| formula | space group | theory | volume [Å³ per atom] | lab value |
|---|---|---|---|---|
| monoclinic SrCa(O2)(OH)2 | #12 | r2SCAN | 13 | - |
| hexagonal NiRuP | #189 | r2SCAN | 12 | - |
| rhombohedral GeAs | #148 | r2SCAN | 38 | - |
| fcc In | - | r²SCAN+rVV10 | 26 | In (I4/mmm): volume = 25.49 Å³/atom (diffraction) |
| rhombohedral Pt4ZnGa4Si3 | #160 | r2SCAN | 17 | - |
| tetragonal CaBi2O6 | #136 | r²SCAN+rVV10 | 14 | - |
| rhombohedral Sm9Si2As8 | #166 | r2SCAN | 25 | - |
| chalcopyrite CuGaTe2 | - | HSE06+D3 | 26 | - |
| tetragonal KNaSr3Ir8Si8 | #107 | r²SCAN+rVV10 | 19 | - |
| WP6O9 | P63/mmc | r2SCAN | 13 | - |
| AcSe | Fm-3m | r²SCAN+rVV10 | 31 | - |
| NbAs | I41md | r²SCAN+rVV10 | 17 | volume = 17.39 Å³/atom (diffraction) |